DFT results

Formula, Symmetry, Case, Method, Volume [Å³/atom], measured
La2MgMoO6, P-1, -, r2SCAN+U, 12.7, -
Nb36 Pt1 Si23, Pmm2, -, r²SCAN, 15.9, -
Cu2 Ga3 Hf2, Cmcm, -, r²SCAN, 15.9, -
Cu12 Ga3 Ge1, P4/mmm, -, r²SCAN, 12.2, -
Gd2 Ni1 O4, I4/mmm, -, r2SCAN+U+rVV10, 12.2, -
O6 Pa1 Sr3, R3̄, -, r²SCAN, 17.9, -
Mn5Ga2Sn, I4/mmm, -, r²SCAN, 15.2, -
Pt2 Te3, R3̄m, -, r²SCAN, 24.8, volume 23.54 Å³/atom (diffraction)
ordered AgTe₁.₅S₀.₅, P2₁/c, -, HSE, 32.0, -
D019 Fe₃Ge, -, -, r²SCAN, 12.3, volume 12.21 Å³/atom (diffraction)
FeCo4Ni4, I4/mmm, -, r²SCAN, 10.7, -
Sc2Ge2O7, P-1, -, r²SCAN, 11.5, -
MnCr2O4, Fd-3m, -, HSE, 10.7, volume 10.72 Å³/atom (diffraction)
As4 Th1 Y3, Cmmm, -, r2SCAN+rVV10, 25.1, -
CaWN3, C2/m, -, r²SCAN, 14.5, -
C2 N1 Ti6, P4₂/mnm, -, r²SCAN, 12.8, -
Sb3AsTe3, R3m, -, r2SCAN+rVV10, 30.3, -
Cl2 Mg1 O8, P2₁/c, -, r2SCAN+rVV10, 12.5, "volume 12.82 Å³/atom (296 K, diffraction)"
ordered HgSe₀.₂₅S₀.₇₅, Pmn2₁, -, r²SCAN, 26.9, -
1T-CrSe₂, -, no spin, r2SCAN+rVV10, 19.0, -
Au3 Ga8 Pt1, Pm3̄m, -, r²SCAN, 18.6, -
spinel ZnCr₂O₄, -, -, r2SCAN+rVV10, 10.2, "volume 10.32 Å³/atom (298 K, diffraction)"
Al1 Na1 Se2, I4/mcm, -, r2SCAN+rVV10, 22.5, Al1 Na1 Se2 (C2/c): volume 24.88 Å³/atom (diffraction)
Al5 Cu7 Dy1, Imm2, -, r²SCAN, 14.2, -
Pd1 Ti3, P4/mmm, -, r²SCAN, 16.4, -
Ac1 Al1 Ca1, P6₃/mmc, -, r²SCAN, 33.0, -
Fe2MnSi, Fm-3m, -, r²SCAN, 10.8, volume 10.92 Å³/atom (diffraction)
Ge1 O3 Sn1, R3̄, -, r2SCAN+rVV10, 14.6, -
Ba2 I5 K1, P2₁/c, -, r2SCAN+rVV10, 43.0, -
rock-salt TiN, Fm-3m, -, r²SCAN, 9.5, volume 9.49 Å³/atom (diffraction)
Ge10 Sc11, I4/mmm, -, r²SCAN, 19.2, -
SrLuCuS3, Cmcm, -, HSE, 21.2, "volume 21.15 Å³/atom (298 K, diffraction)"